DFT results

Cu (Fm-3m), neutral Cu vacancy, 27-atom cell by PBEsol => N(E) within ~0.4 eV of EF 0.272 states/eV per atom
α-lithium gallate (11-20) (R-3m, No. 166), 8.7 Å thick layer by LDA => EA 3.5 eV
scheelite-type YVO4 (I41/a), (001) surface, 5.7 Å film by PBE => computed bandgap 3.1 eV; vs lab value: bulk YVO4 (I41/amd): band gap 3.7 eV (host lattice of activated phosphor)
Ta2W2TiC5 (I4/mmm) by PBEsol => length of lattice vector a 3.098 Å, length of lattice vector c 21.80 Å, D_calc 13.29 g/cc, ⟨dNN⟩ 2.143 Å, shortest interatomic distance d_min 2.090 Å
delafossite copper indium oxide (11-20), 8.4 Å thick layer by PBE => EA 4.4 eV
monoclinic ZrWN2O2 (Pc, No. 7) by PBE => formation energy -1.7 eV atom⁻¹
monoclinic Zr6CN5 (100) (C2/m, No. 12), 4.9 Å thick layer by PBE => work function 2.9 eV
L10 NiFe (P4/mmm), (110) surface, 5.3 Å film by vdW-DF2 => N(E) within ~0.2 eV of EF 0.981 states/eV per atom, spin polarisation of the electronic states near the Fermi level -69.87 %, largest local spin magnetic moment μ_spin 2.998 μB
trigonal K9Te3H2F (P-3m1, No. 164) by PBE0 (remark: doubtful: it includes the strain energy of another functional's geometry) => formation energy referenced to the Pm-3m phases of K3TeF and K3TeH -0.312 meV/atom
TaNbWSe4S2, atomically thin sheet by r2SCAN (remark: doubtful) => ionisation energy 5.7 eV
alpha-quartz silica by SevenNet-l3i5+D3(BJ) (machine-learned potential) => atomic volume 13 Å³ per atom; vs lab value: volume 12.55 Å³/atom (diffraction)
hexagonal ZnTe (zinc telluride) (P6_222, No. 180) by PBEsol+D3 => computed largest eigenvalue gap in the neighborhood of the Fermi level 0.830 eV, computed ε(lowest unoccupied) − ε(highest occupied) 0.830 eV; vs lab value: ZnTe (F-43m): band gap 2.3 eV (bulk)
trigonal Al5GaAs6 (P31m, No. 157) by PBE => D_calc 3.848 g/cc, ⟨dNN⟩ 2.478 Å, length of lattice vector a 7.003 Å, length of lattice vector c 6.648 Å, average distance d_avg from Ga to the 4 nearest atoms 2.489 Å, average distance d_avg from Al to the 4 nearest atoms 2.480 Å
Mg2CdZnS2O2 (Pm), N substituting for O (next to 2 Mg), 25% N by r2SCAN (remark: doubtful) => largest local spin magnetic moment μ_spin 0.534 μB
rhombohedral Li2TaNbO6 (R3, No. 146), V_Nb (q = 0) defect, pure-element reservoirs, 40-atom supercell by PBEsol => defect formation enthalpy ΔHf 17.9 eV
orthorhombic BaSrHf2O6 (Amm2, No. 38) by PBEsol => bulk modulus 157 GPa
Ti4NbN5 (C2/m) by PBEsol => N(E) within ~0.4 eV of EF 0.419 states/eV per atom
trigonal W2Ta (P-3m1, No. 164) by PBEsol => N(E) within ~0.2 eV of EF 0.446 states/eV per atom, average vF 7.235 10⁵ m/s
monoclinic Pt2Ni3 (C2/m, No. 12) by PBE => length of lattice vector a 8.250 Å, b-axis lattice constant 3.741 Å, length of lattice vector c 5.849 Å, D_calc 14.50 g/cc, ⟨dNN⟩ 2.572 Å, cell angle beta (conventional cell) 134.1 °
InGaSb2 (P3m1), (11-20) surface, 8.9 Å film by WC => ionisation energy 4.7 eV
monoclinic Li4H3O3Br (P2_1/m, No. 11), Co_Li defect (site 1 of 3), 6.25% Co-doped by PBE => length of lattice vector a 5.421 Å, b-axis lattice constant 7.656 Å, length of lattice vector c 6.572 Å, mean distance between the dopant and its 3 nearest neighbours 2.146 Å, per-atom volume change ΔV/V0 0.029 %
CoNi2Si6 (P-3m1), (10-10) surface, 9.9 Å film by PBE => ⟨dNN⟩ 2.298 Å, slab thickness between the outermost nuclei 8.734 Å, shortest interatomic distance d_min 2.243 Å
rhombohedral antimony selenide, V_Se (q = 0) defect (3-fold site), simulation box of 35 atoms by PBE+D3(BJ) => computed largest eigenvalue gap in the neighborhood of the Fermi level 0.232 eV, computed ε(lowest unoccupied) − ε(highest occupied) 0.232 eV; vs lab value: undoped Sb2Se3 (orthorhombic, (Sb2Se3)n ribbons along c, Pnma): band gap 1.29 eV (single crystal, 300 K, optical absorption)
rhombohedral InGa4Sb5 (11-20) (R3m, No. 160), 8.8 Å thick layer by PBE => computed bandgap 0.6 eV
theta-alumina (100), 17.4 Å thick layer by rigid-ion Morse (force field) => γ_surf 1.7 J/m²; vs lab value: Al2O3 (phase not stated): mean surface energy 0.905 J/m² (face)
diamond-cubic germanium (001), hydrogen-terminated film, 13.0 Å thick by PBE => EA 4.0 eV
tetragonal InGaAl2N4 (P-42m, No. 111), Si_N defect, 1-in-16 replacement by r²SCAN+D4 => total magnetic moment per cell 1 μB, largest local spin magnetic moment μ_spin 0.164 μB
orthorhombic CdHgPI (Pmm2, No. 25), V_Hg (q = 0) defect, pure-element reservoirs, 32-atom supercell by r²SCAN+rVV10 (remark: doubtful: it includes the strain energy of another functional's geometry) => defect formation enthalpy ΔHf 2.0 eV
cubic Na3AgIn2 (Fd-3m, No. 227), Cd_Ag defect, 1-in-4 replacement by AM05 => N(E) within ~0.4 eV of EF 0.355 states/eV per atom
orthorhombic K3Na2Cl5 (Immm, No. 71) by LDA => hole eff. mass (directional harmonic avg.) 1.764 m_e
spinel CuAl5S8, S_Al (q = 0) defect (6-fold site), simulation box of 28 atoms by PBE => computed largest eigenvalue gap in the neighborhood of the Fermi level 0.620 eV, computed ε(lowest unoccupied) − ε(highest occupied) 0.000 eV
tetragonal TaMoCo6 (P4/mmm, No. 123) by PBE => length of lattice vector a 3.609 Å, length of lattice vector c 7.222 Å